## HfZrSbAs (space group P6̄m2)
SCAN+rVV10 results
density of states within about 0.2 eV of the Fermi level: 0.258 states/eV per atom

## K2MgSnTe4 (space group I-42m), (100) surface, 17.1 Å film
SOGGA results
ionization energy: 5.36 eV

## Zr4InC2S (space group P-6m2), (11-20) surface, 8.4 Å film
WC results
density of states within about 0.2 eV of the Fermi level: 0.596 states/eV per atom

## BeCdSn₂As₄ (space group I4̄2m), Li_{Be} center, on 1 of 5 sublattice sites
GGA-PBEsol results
substitution energy: 0.40 eV

## anti-rutile Ti₂N
GGA-PBEsol results
volume: 12.0 Å³/atom
observed: volume 12.37 Å³/atom (diffraction)

## MgLa2Y (space group P4mm), (110) surface, 10.4 Å film
HSE results
density of states within about 0.2 eV of the Fermi level: 1.040 states/eV per atom

## SrCaMg₄Pt₂ (space group Pm)
r²SCAN results
volume: 23.8 Å³/atom

## BaBi₃ (space group Pm3̄m), Sb_{Bi} center, on 1 of 24 sublattice sites
GGA-PBEsol results
remark: doubtful
density of states within about 0.4 eV of the Fermi level: 0.540 states/eV per atom

## Sc₂FePd (space group P4/mmm)
GGA-PBEsol results
volume: 15.8 Å³/atom

## AgAu₂I₄ (space group C2)
r²SCAN results
lattice constant a: 8.879 Å
lattice constant b: 12.53 Å
lattice constant c: 6.280 Å
density: 6.780 g/cm³
mean distance to the nearest neighbour: 2.761 Å
mean distance from Au to its 4 nearest neighbours: 2.757 Å

## TaN (space group I41md), (110) surface, 17.4 Å film
MS0 results
theoretical band gap: 0.47 eV
observed: bulk TaN (ε, hexagonal B35): band gap 0 eV (a metal, no gap)

## Ge₂TeS₂ (space group Cc), neutral Va_{S} center (2-fold site), 30-atom supercell
HSE results
mean outward shift of the defect site's first shell of neighbours: -0.234 Å
largest shift of a host atom: 0.361 Å

## Mg₃YRhNi₇ (space group Cm), Ca_{Mg} center (next to 1 Mg, 9 Ni, 3 Rh and 3 Y), on 1 of 9 sublattice sites
AM05 results
remark: doubtful: it includes the strain energy of another functional's geometry
substitution energy: 0.17 eV

## MgHgI2 (space group R-3m), (11-20) surface, 10.2 Å film
HSE results
surface energy: 0.10 J/m2

## LaAuSi (space group P6̄m2), Sr_{La} center, on 1 of 8 sublattice sites
SOGGA results
substitution energy: 0.74 eV

## Hf₃Zr₃Ti₂N₈ (space group Cm), neutral Va_{N} center (next to 4 Hf, 1 Ti and 1 Zr), 48-site supercell, all Δμ = 0 relative to the elemental phases
HSE results
remark: doubtful: it includes the strain energy of another functional's geometry
defect formation energy: 3.36 eV